NaO2Cl [C2/c] by DSH → calculated E$_{gap}$ 6.96 eV
SrRu$_2$S$_6$ [P$\bar{3}$1m] by GGA-PBEsol → mean atomic volume 18.5 Å³ per atom
C$_8$H$_{16}$N$_2$O$_8$S$_2$ [P$\bar{1}$], at 2 GPa by r²SCAN+D3(BJ) → b 6.264 Å, c-axis length 9.915 Å, density 1.855 g/cm^3, average nearest-neighbor distance ⟨d$_{NN}$⟩ 1.142 Å, shortest bond length from N to its first coordination sphere 1.024 Å, d$_{max}$ from N to its first coordination shell 1.036 Å [experiment: C8H16N2O8S2 (P-1): a = 5.275, b = 6.651, c = 10.44 Å (single crystal, 295 K, single-crystal X-ray diffraction, on the paper's own axes)]
Ba$_2$Mg$_4$GaSn$_3$ [P$\bar{4}$m2], +0.5% uniaxial strain along [001] by r²SCAN → lattice parameter a 4.818 Å, c-axis length 12.25 Å, density 4.657 g/cm^3, average nearest-neighbor distance ⟨d$_{NN}$⟩ 3.045 Å, shortest bond length from Ga to its first coordination sphere 2.883 Å, d$_{max}$ from Ga to its first coordination shell 2.883 Å